hexagonal GdCu5: calculated and measured properties

Lattice constant c. Calculations give 4.023 Å with PBEsol. Experiment gives 4.117 Å (diffraction), 4.129 Å (X-ray diffraction) and 4.102 Å (diffraction).

Lattice constant a. Calculations give 4.982 Å with PBEsol. Experiment gives 5.02 Å (CaCu5 type) and 5.036 Å (diffraction).

Volume. Calculations give 15.22 Å³/atom with PBE, 14.44 Å³/atom with PBEsol, 14.68 Å³/atom with r2SCAN, 15.38 Å³/atom with MACE-MPA-0 (machine-learned potential), 15.12 Å³/atom with SevenNet-l3i5 (machine-learned potential) and 15.13 Å³/atom with SevenNet-0 (machine-learned potential). Experiment gives 14.96 Å³/atom (diffraction) and 15.02 Å³/atom (diffraction).